DFT results

PBE predicts that H1 I3 O9 Sr1 [P2_1/c] has a volume per atom of 16.1 Å3/atom.
Experiment gives Ca5(PO4)3F (P63/m) a volume of 12.55 Å³/atom (diffraction). optB86b-vdW predicts that fluorapatite (Ca5(PO4)3F) has a volume per atom of 12.4 Å3/atom.
When Ge2 Mn1 Na2 Se6 (I4/mcm) is measured, the volume is 26.19 Å³/atom (153 K, diffraction). AM05 predicts that Ge2 Mn1 Na2 Se6 [I4/mcm] has a volume per atom of 26.6 Å3/atom.
Measurements on Cu1 P2 (P21/c) find a volume of 16.14 Å³/atom (diffraction). r2SCAN gives Cu1 P2 [P2_1/c] a volume per atom of 16.0 Å3/atom.